Formula; Symmetry; System; measured; Functional; Remark; Result
orthorhombic Rh5Sn(010) surface; Cmmm, #65; 5.8-Å-thick slab; -; HSE06; doubtful: it includes the strain energy of another functional's geometry; specific surface energy 2.50 J m-2
NbWPtAl5; Pmm2; -; -; PET-OMat-S (machine-learned potential); -; volume per atom 15.6 A^3/atom
tetragonal AgAl; P4/nmm, #129; -; -; r2SCAN; -; average DOS within approximately ±0.2 eV of the Fermi level 0.337 states/eV per atom
CuBSSe; I212121; -; -; PBEsol; doubtful: two programs disagree under PBEsol; electron band mass 0.39 m₀
monoclinic BrI2La(001) surface; P21/m, #11; 7.5-Å-thick slab; -; HSE06; -; E_vac − E_VBM 7.17 eV
hexagonal BiPTi2(11-20) surface; P63/mmc, #194; 7.3-Å-thick slab; -; PET-MAD-S 1.6 (machine-learned potential); -; specific surface energy 1.50 J m-2
orthorhombic CdSTe3Zn3; Amm2, #38; -; -; PBEsol; -; "directionally averaged hole effective mass (harmonic mean) 0.194 m₀; Voigt–Reuss–Hill shear modulus 22.10 GPa; Young's modulus E in the Hill approximation 58.19 GPa; maximum phonon frequency at Γ (simulation cell) 272.3 cm⁻¹; ν_VRH 0.316; polycrystalline P-wave velocity 3.851 km/s"
In2SnBi2; C2/m; Cd substituting for In (2-fold site), 1 in 12; -; optB88-vdW; doubtful: it includes the strain energy of another functional's geometry; substitution energy 0.09 eV
rhombohedral Fe2MnNi2; R-3m, #166; Ru replacing Fe (RuFe), 1/14 substitution; -; r2SCAN; -; "average DOS within approximately ±0.4 eV of the Fermi level 0.743 states/eV per atom; DOS spin polarization near EF -55.85 %; largest atomic spin magnetic moment 3.693 Bohr magnetons"
CuAuSn; F-43m; (110) surface, 8.6 Å film; -; HSEsol; doubtful; vacuum work function 4.57 eV
orthorhombic MoSe3TeV; Imm2, #44; -; -; HSE06+D3(BJ); -; theoretical Eg 0.00 eV
double perovskite La2MgO6Pt; -; -; -; HSE06; -; theoretical Eg 3.97 eV
trigonal KO6RuTe; P312, #149; neutral native K interstitial (K_{i}), 27 atoms per supercell; -; r2SCAN; not the ground state; max. displacement of host atoms 0.303 Å
hexagonal AuCa6Sb2(10-10) surface; P-62m, #189; 14.2-Å-thick slab; -; r²SCAN+SOC; -; vacuum work function 2.68 eV
double perovskite Ba2CoO6Re; -; -; a = 8.078 Å; r2SCAN; not the ground state; a-axis lattice constant 8.072 Å
orthorhombic MoPd5; Cmmm, #65; -; -; r2SCAN; -; average DOS within approximately ±0.2 eV of the Fermi level 0.793 states/eV per atom
tetragonal FeRhTi4(101) surface; P4/mmm, #123; 11.4-Å-thick slab; -; PET-OMat-S (machine-learned potential); -; specific surface energy 2.06 J m-2
orthorhombic strontium arsenide(010) surface; Immm, #71; 6.0-Å-thick slab; -; TM; doubtful: it includes the strain energy of another functional's geometry; specific surface energy 0.46 J m-2
hexagonal tungsten diselenide; P-6m2, #187; Bi replacing W (BiW) (site 1 of 3), 1/12 substitution; -; MGGAC; -; theoretical electronic gap between occupied and empty levels 0.000 eV
monoclinic iridium monosilicide(100) surface; P21/c, #14; 8.4-Å-thick slab; -; HSE06; doubtful: it includes the strain energy of another functional's geometry; specific surface energy 1.91 J m-2
monoclinic Au4CuPd3(010) surface; C2/m, #12; 6.0-Å-thick slab; -; r²SCAN+SOC; -; vacuum work function 5.29 eV
η-Cu3OTi3; -; S replacing O (SO), 1/4 substitution; -; SevenNet-0 (machine-learned potential); -; substitution energy 2.47 eV
monoclinic Cu2HfSe2Te(110) surface; C2/m, #12; 3.8-Å-thick slab; -; r2SCAN; -; E_vac − E_VBM 5.57 eV
orthorhombic Ni4O5Zn(001) surface; Immm, #71; 14.6-Å-thick slab; -; r2SCAN; not the ground state; E_vac − E_VBM 4.43 eV